{"formula": "CoP2", "sg": "P21/c", "case": "on the r2SCAN structure", "xc": "G0W0 from r²SCAN", "calculated least direct gap [eV]": 0.80, "experimental value": "band gap 0.34 eV (powder, temperature dependence of resistivity)"}
{"formula": "BiSb3Te6", "sg": "Cm", "case": "conduction electrons", "xc": "r²SCAN+SOC", "remark": "The undoped crystal's own electrons and holes change the coefficient by 10 μV/K or more up to 10¹⁸ per cm³ at 300 K, up to 10¹⁹ at 600 K and up to 10²⁰ at 900 K, and the second set's often at heavier doping and lower temperature too. Those values, of which some even have their sign reversed, hang on the gap, and on giving electrons and holes the same relaxation time. r2SCAN usually makes a gap too narrow. HSE06 gives these bands a gap of 0.12 eV", "highest power factor over relaxation time (with a coefficient of at least 100 microvolt per K, 300 K) [×10¹⁰ W/(m K² s)]": 6.8, "highest power factor over relaxation time (with a coefficient of at least 100 microvolt per K, 900 K) [×10¹⁰ W/(m K² s)]": 31}
{"formula": "Pd8Pt2Zn", "sg": "C2/m", "xc": "r2SCAN", "field gradient Vzz (Pt) [×10²¹ V/m²]": -3.79, "field gradient's asymmetry (Pt)": 0.11}
{"formula": "P63/mcm Ti5Si3(0001) on R-3m GeSb2Te4(0001)", "xc": "r²SCAN+rVV10 with HSE06 band edges", "remark": "this method failed a lab check: a barrier's change between two metals on one substrate", "electron barrier [eV]": -0.06, "hole barrier [eV]": 0.18}
{"formula": "Co2ZnAl", "sg": "P4/mmm", "xc": "r²SCAN+SOC", "orbital moments (spins along c, Co) [μB]": 0.049, "orbital moments (spins along a, Co) [μB]": 0.044}
{"formula": "Ti5WMn6", "sg": "Cmmm", "xc": "r2SCAN", "energy above hull [meV/atom]": 23}
{"formula": "chalcopyrite silver aluminium sulfide", "case": "V_Al defect", "xc": "HSE06", "transition level above valence band (+1/-1) [eV]": 1.08, "transition level below conduction band (+1/-1) [eV]": 2.07, "transition level above valence band (-1/-3) [eV]": 1.91, "transition level below conduction band (-1/-3) [eV]": 1.24}
{"formula": "BaCu", "sg": "Pnma", "xc": "r2SCAN", "plasma frequency [eV]": 2.07, "rms Fermi velocity [×10⁵ m/s]": 3.79, "resistivity times mean free path [×10⁻¹⁶ Ω m²]": 49.3, "lowest plasma frequency [eV]": 1.90, "highest plasma frequency [eV]": 2.38, "resistivity times mean free path along best axis [×10⁻¹⁶ Ω m²]": 43.2}
{"formula": "Zr2Fe3Ru", "sg": "P63/mmc", "xc": "r²SCAN+SOC", "magnetic anisotropy constant [MJ/m³]": -0.28, "magnetic anisotropy energy [meV per magnetic atom]": -0.053}
{"formula": "Cs6Br3Cl2", "sg": "C2/m", "xc": "HSE06", "calculated least direct gap [eV]": 0.86}
{"formula": "MoPd2Au", "sg": "P4/mmm", "xc": "r2SCAN", "quadrupole coupling size (Pd) [MHz]": 5.83, "highest NQR line (Pd) [MHz]": 1.75, "field gradient Vzz (Au) [×10²¹ V/m²]": 10.6, "field gradient's asymmetry (Au)": 0.00, "quadrupole coupling size (Au) [MHz]": 140, "highest NQR line (Au) [MHz]": 70.0}
{"formula": "Sr2YMnS5", "sg": "Cmc21", "xc": "r2SCAN", "rms displacement along one axis at 298 K (Sr) [Å]": 0.111, "rms displacement along one axis at 298 K (Y) [Å]": 0.095, "rms displacement along one axis at 298 K (Mn) [Å]": 0.111, "rms displacement along one axis at 298 K (S) [Å]": 0.111}
{"formula": "germanium-I", "case": "V_Ge–V_Ge center", "xc": "r2SCAN", "transition level above valence band (0/-1) [eV]": -0.03}
{"formula": "As2Te2Se", "sg": "R-3m", "xc": "r²SCAN+SOC", "remark": "The undoped crystal's own electrons and holes change the coefficient by 10 μV/K or more up to 10¹⁸ per cm³ at 600 K and up to 10¹⁹ at 900 K, and the second set's often at heavier doping and lower temperature too. Those values, of which some even have their sign reversed, hang on the gap, and on giving electrons and holes the same relaxation time. r2SCAN usually makes a gap too narrow. HSE06 gives these bands a gap of 0.61 eV", "undoped conductivity over relaxation time (a, 600 K) [×10¹⁸ per Ω m s]": 0.14}
{"formula": "Rb2NaEuCl6", "sg": "Fm-3m", "xc": "r²SCAN+rVV10 shifted to the HSE06 gap", "onset of direct absorption at 10 per μm [eV]": 2.94}
{"formula": "TbAuGe", "sg": "P63mc", "xc": "r2SCAN", "field gradient Vzz (Au) [×10²¹ V/m²]": 21.2, "field gradient's asymmetry (Au)": 0.00, "quadrupole coupling size (Au) [MHz]": 280, "highest NQR line (Au) [MHz]": 140}
{"formula": "Ba2YbTaO6", "sg": "R-3", "xc": "r2SCAN", "electron effective mass [electron masses]": 13.00}
{"formula": "MnFe6Co", "sg": "R-3m", "xc": "r²SCAN+SOC", "orbital moments (spins along c, Mn) [μB]": -0.003, "orbital moments (spins along a, Mn) [μB]": -0.001}
{"formula": "FeNiCuGe2", "sg": "Pmma", "xc": "r²SCAN+SOC", "orbital moments (spins along c, Fe) [μB]": 0.049, "orbital moments (spins along b, Fe) [μB]": 0.037, "orbital moments (spins along b, Ni) [μB]": 0.011}
{"formula": "antimony sulfide", "sg": "R-3m", "xc": "HSE06+SOC", "undoped carriers of each sign (300 K) [per cm³]": 1e+13}
{"formula": "Li2ZnGeSe4", "sg": "Pc", "xc": "r2SCAN", "rms displacement at 298 K (Ge, a) [Å]": 0.101, "rms displacement at 298 K (Ge, b) [Å]": 0.101, "rms displacement at 298 K (Ge, c) [Å]": 0.104, "rms displacement at 298 K (Se, a) [Å]": 0.114, "rms displacement at 298 K (Se, b) [Å]": 0.121, "rms displacement at 298 K (Se, c) [Å]": 0.115}
{"formula": "Ba4TiN4", "sg": "P-1", "case": "Nb_Ti defect, in equilibrium with the phases into which the crystal would decompose", "xc": "r²SCAN with HSE06 band edges", "remark": "further charges may be stable", "formation energy with Fermi level in mid gap [eV]": -0.35}
{"formula": "V3Cr3Ga2", "sg": "R32", "xc": "r²SCAN+SOC", "orbital moments (spins along c, Cr) [μB]": -0.011, "orbital moments (spins along a, Cr) [μB]": -0.010}
{"formula": "CuAuSb2", "sg": "Amm2", "case": "197Au Mössbauer spectrum", "xc": "r2SCAN", "quadrupole splitting (Au) [mm/s]": 1.68, "field gradient Vzz (Au) [×10²¹ V/m²]": 15.8, "field gradient's asymmetry (Au)": 0.01}
{"formula": "aluminum nitride", "sg": "R3m", "case": "hole carriers", "xc": "r²SCAN+SOC", "highest power factor over relaxation time (300 K) [×10¹⁰ W/(m K² s)]": 17, "highest power factor over relaxation time (600 K) [×10¹⁰ W/(m K² s)]": 41}
{"formula": "Ti3VS4", "sg": "P2/m", "xc": "r²SCAN+SOC", "magnetic anisotropy constant [MJ/m³]": 0.037, "magnetic anisotropy energy [meV per magnetic atom]": 0.0070}
{"formula": "KLi4Ag3F12", "sg": "Im-3", "xc": "HSE06", "calculated band gap [eV]": 0.12}
{"formula": "CuAuGa2", "sg": "Imm2", "xc": "r2SCAN", "quadrupole coupling size (Au) [MHz]": 123, "highest NQR line (Au) [MHz]": 64.8}
{"formula": "anatase TiO2", "sg": "I41/amd", "case": "Si on Ti's site, in the growth that favours it most", "xc": "r²SCAN with HSE06 band edges", "formation energy with Fermi level in mid gap [eV]": 1.05}
{"formula": "Sr5Ga2N4", "sg": "Cmce", "xc": "r2SCAN", "formation energy [eV per atom]": -0.74}
{"formula": "Ca2Ni3IrP4", "sg": "P-4m2", "xc": "r²SCAN+SOC", "magnetic anisotropy constant [MJ/m³]": -0.39, "magnetic anisotropy energy [meV per magnetic atom]": -0.35}
{"formula": "Ca2IrPdP2", "sg": "Pmc21", "xc": "r2SCAN", "field gradient Vzz (Ir) [×10²¹ V/m²]": 28.5, "field gradient's asymmetry (Ir)": 0.65, "quadrupole coupling size (Ir) [MHz]": 562, "highest NQR line (Ir) [MHz]": 300}